{"formula": "hexagonal ordered Mg₀.₆₂₅Hg₀.₃₇₅", "sg": "P6₃/mcm", "case": "Ga_{Hg}, 1 out of 12", "xc": "PBE", "a [angstrom]": 8.355, "lattice parameter c [angstrom]": 5.826, "doped-site bond distance d_avg, averaged over the 11 nearest neighbours [angstrom]": 3.043, "ΔV_atom/V_atom [%]": -0.604}
{"formula": "rhombohedral InGaZnO₄ (indium gallium zinc oxide)", "sg": "R3m", "xc": "LDA", "a [angstrom]": 3.286, "lattice parameter c [angstrom]": 25.54, "ρ [g/cm^3]": 6.549, "mean nearest-neighbour distance [angstrom]": 1.965, "shortest interatomic distance [angstrom]": 1.897, "observed": "InGaZnO4 (amorphous): density 5.9 g/cm³ (film, X-ray reflectivity)"}
{"formula": "orthorhombic Sr₂CuO₃ (distrontium copper trioxide)", "sg": "Immm", "case": "Y_{Sr}, with 10% yttrium", "xc": "PBEsol", "a [angstrom]": 3.439, "b-axis length [angstrom]": 3.902, "lattice parameter c [angstrom]": 12.52, "doped-site bond distance d_avg, averaged over the 7 nearest neighbours [angstrom]": 2.394, "ΔV_atom/V_atom [%]": -1.380}
{"formula": "orthorhombic TiVO₄", "sg": "Pmn2₁", "xc": "PBE", "a [angstrom]": 3.842, "b-axis length [angstrom]": 3.701, "lattice parameter c [angstrom]": 9.696, "ρ [g/cm^3]": 3.922, "mean nearest-neighbour distance [angstrom]": 1.861, "shortest interatomic distance [angstrom]": 1.751}
{"formula": "trigonal GeSiCSn", "sg": "P3m1", "case": "N_{C}, with 11.1% nitrogen", "xc": "PBE", "a [angstrom]": 3.762, "lattice parameter c [angstrom]": 6.218, "mean dopant–nearest-neighbour distance [angstrom]": 1.843, "ΔV_atom/V_atom [%]": 0.424}
{"formula": "CsCl-type cobalt monosilicide", "sg": "Pm-3m", "case": "Ru_{Co}, 1 out of 16", "xc": "PBE", "a [angstrom]": 2.798, "doped-site bond distance d_avg, averaged over the 8 nearest neighbours [angstrom]": 2.479, "ΔV_atom/V_atom [%]": 1.355}
{"formula": "monoclinic Nb₅S₈", "sg": "C2/m", "xc": "PBE+D3(BJ)", "a [angstrom]": 24.94, "b-axis length [angstrom]": 3.247, "lattice parameter c [angstrom]": 5.719, "ρ [g/cm^3]": 5.295, "mean nearest-neighbour distance [angstrom]": 2.450, "cell angle beta (conventional cell) [degrees]": 102.5}
{"formula": "monoclinic NbMoS₄", "sg": "Cm", "xc": "r2SCAN+D3(BJ)", "a [angstrom]": 12.16, "b-axis length [angstrom]": 3.262, "lattice parameter c [angstrom]": 5.656, "cell angle beta (conventional cell) [degrees]": 98.95}
{"formula": "monoclinic IrCoSi₂", "sg": "P2₁", "xc": "PBE", "a [angstrom]": 4.598, "b-axis length [angstrom]": 4.631, "lattice parameter c [angstrom]": 4.624, "ρ [g/cm^3]": 10.37, "mean nearest-neighbour distance [angstrom]": 2.373, "cell angle beta (conventional cell) [degrees]": 90.09}
{"formula": "trigonal ordered SnSi₁.₅Ge₀.₅C₂", "sg": "P3m1", "xc": "PBE", "a [angstrom]": 3.441, "lattice parameter c [angstrom]": 14.43, "ρ [g/cm^3]": 4.963, "mean nearest-neighbour distance [angstrom]": 2.038, "shortest interatomic distance [angstrom]": 1.877}
{"formula": "monoclinic SnGeSb₂Te₅", "sg": "Cm", "xc": "PBEsol", "a [angstrom]": 13.49, "b-axis length [angstrom]": 6.100, "lattice parameter c [angstrom]": 9.490, "ρ [g/cm^3]": 6.371, "mean nearest-neighbour distance [angstrom]": 2.905, "cell angle beta (conventional cell) [degrees]": 134.3, "observed": "SnGeSb2Te5 (trigonal, P-3m1): density 6.46 g/cm³ (X-ray density)"}
{"formula": "hexagonal KHgSb", "sg": "P6₃/mmc", "xc": "PBEsol", "a [angstrom]": 4.807, "lattice parameter c [angstrom]": 10.17, "observed": "a = 4.78, c = 10.22 Å (powder diffraction)"}